Simulation summary

Al5As2N2Sb in R3m was studied in HISS+SOC, where its calculated energy gap equals 0.00 eV.

Within DFT-LDA, In2Al5As6Bi in R3m is found to have a mean atomic volume of 24.8 Å³ per atom.

Within r²SCAN, Ga2MoVZr2 in P-4m2 is found to have a lowest optical phonon frequency at Γ (imaginary shown as negative) of 115.4 cm^-1.

Within GGA-PBEsol, Al4CoCu2NiPt2 in Cm is found to have a calculated energy gap of 0.00 eV.

Within GLLB-SC, ordered Al0.5Ga0.5N in P3m1 (m/n superlattice, m = 3, n = 3) is found to have a calculated energy gap of 4.22 eV.

AlNiSr2 in R3m was studied in PET-OMat-S (machine-learned potential), where its lowest optical phonon frequency at Γ (imaginary shown as negative) equals 64.41 cm^-1.

BaCuGaGe2 in I-4m2 was studied in r2SCAN+SOC, where its mean atomic volume equals 21.1 Å³ per atom.

Within GGA-PBEsol, MoTi3C4 in I4/mmm (remark: without LO-TO splitting) is found to have a highest optical phonon frequency at Γ of 660 cm^-1.

ordered CdSe0.5S0.5 in P-4m2 (m/n superlattice, m = 3, n = 3) was studied in r²SCAN, where its mean atomic volume equals 27.1 Å³ per atom.

Al2MoTi6W3 in I4mm was studied in r²SCAN, where its ΔE_f equals -0.18 eV atom⁻¹.

Within HISS, Cu3Au-type Ni3Sn (ε_[001] = +1.6%, uniaxial) is found to have a calculated energy gap of 0.00 eV. In experiments on unstrained Ni3Sn (P63/mmc), the band gap is 0 eV (a metal, no gap).

Within rVV10, MoSe3TeW in P3m1 is found to have a mean atomic volume of 22.6 Å³ per atom.